DFT results

| crystal | symmetry | case | method | remark | result | measured |
|---|---|---|---|---|---|---|
| cubic TaCo2 | Fd-3m | - | PET-OMat-S (machine-learned potential) | - | longitudinal wave speed cL in a polycrystal 5.292 km/s; S-wave velocity of the polycrystalline material 2.964 km/s; θD^el 421.8 K | - |
| germanium-II | - | - | r2SCAN | - | volume per atom 18.7 Å^3/atom | Ge (Fd-3m): volume 22.63 Å³/atom (diffraction) |
| monoclinic Ge3Si3N8 | Pm | -1.6% (001) biaxial strain | PBE | - | ΔE vs. the undeformed cell 7.500 meV/atom; average in-plane stress (tensile positive) -6.409 GPa | - |
| SnSe | - | sheet, +4.5% biaxial strain in its plane | PBE | - | EA 3.70 eV | - |
| trigonal HgMg3S2Se2 | P3m1 | - | r2SCAN | - | computed minimum vertical band gap 1.609 eV | - |
| tetragonal strontium oxide (SrO) | P4/nmm | - | LDA | - | computed minimum vertical band gap 3.113 eV | SrO (NaCl structure, Fm-3m): smallest direct gap 5.79 eV (2 K, at X) |
| orthorhombic SiGe3O8 | Immm | +3% (001) biaxial strain, out-of-plane dimension fixed | PBE+D3(BJ) | - | ΔE vs. the undeformed cell 31.59 meV/atom; average in-plane stress (tensile positive) 16.87 GPa | - |
| trigonal MoSSe | P-3m1 | - | optB88-vdW | - | shear modulus (VRH average) 32.11 GPa; Young's modulus E in the Hill approximation 79.64 GPa; c11 185.9 GPa; c12 48.98 GPa; c13 11.65 GPa | - |
| tetragonal ZrCuGa2 | P4/nmm | - | PBE | doubtful: it includes the strain energy of another functional's geometry | E_f -0.34 eV atom⁻¹ | - |
| orthorhombic BaCaTi2O6 | Amm2 | in the unit cell of BaSrTi2O6 | GW (G0W0@PBE) | - | computed bandgap 3.60 eV | - |
| Sc2AlN3 | C2/m | on the lattice of Sc2GaN3 | LDA | - | computed bandgap 0.39 eV | - |
| rhombohedral Li2NbOsO6 | R3 | - | LDA | - | a-axis length 5.076 Å; c-axis length 13.52 Å; theoretical density 6.494 g/cm3; ⟨dNN⟩ 1.941 Å | - |